Simulation summary

* BaCu₂Ni (R3m, no. 160): SevenNet-0 (machine-learned potential) mean atomic volume 21.4 A^3/atom
* Ge₃N₄O₃Y₂ (P-42₁m, no. 113): PBEsol mean atomic volume 12.9 A^3/atom
* Cs2SnCl6 (P-3m1): PET-MAD-S 1.6+D3(BJ) (machine-learned potential) mean atomic volume 30.3 A^3/atom [experimental value: Cs2SnCl6 (Fm-3m): volume 30.77 Å³/atom (diffraction)]
* HfS₆SnTi (P1, no. 1): PET-OMat-S+D3(BJ) (machine-learned potential) mean atomic volume 21.0 A^3/atom